Computed values

Au3Fe (space group C2/m); SevenNet-0 (machine-learned potential) (remark: doubtful: it relaxed to a cell whose proportions differ from the given one's by over 8%); formation energy per atom: 0.13 eV/atom
half-Heusler niobium iron antimonide; DFT (PBEsol); formation energy per atom: -0.42 eV/atom
F$_{6}$LaV (space group Cmme); PBE+U; formation energy per atom: -3.73 eV/atom
B$_{2}$InS$_{6}$Sc (space group R$\bar{3}$); PET-OMat-S+D3(BJ) (machine-learned potential); formation energy per atom: -0.86 eV/atom
CdHgSSe (space group Pmm2); PET-OMat-S (machine-learned potential); formation energy per atom: -0.39 eV/atom
NbSiC2 (space group P63mc); DFT (r2SCAN) (remark: doubtful: it includes the strain energy of another functional's geometry); formation energy per atom: 0.02 eV/atom
As$_{2}$Cu$_{4}$Se (space group P$\bar{6}$m2); MACE-MPA-0 (machine-learned potential); formation energy per atom: 0.20 eV/atom
CdMg$_{2}$O$_{3}$ (space group P3m1); DFT (PBE); formation energy per atom: -2.05 eV/atom
Ti2NbMoC4 (space group R3m); PET-OMat-S (machine-learned potential); formation energy per atom: -0.58 eV/atom
KO$_{6}$Ru$_{2}$Sc (space group Amm2); MACE-MPA-0 (machine-learned potential); formation energy per atom: -1.65 eV/atom
Gd3Ir4Cd8 (space group Fm-3m); PBE+U; formation energy per atom: -0.24 eV/atom
hafnium titanate (space group P2$_{1}$); DFT (PBE) (remark: doubtful: it includes the strain energy of another functional's geometry); formation energy per atom: -3.27 eV/atom [measured: HfTiO4 (orthorhombic alpha-PbO2 type, disordered, Pbcn): formation enthalpy = -2034 kJ/mol (powder, 298 K, oxide-melt solution calorimetry with tabulated oxide enthalpies)]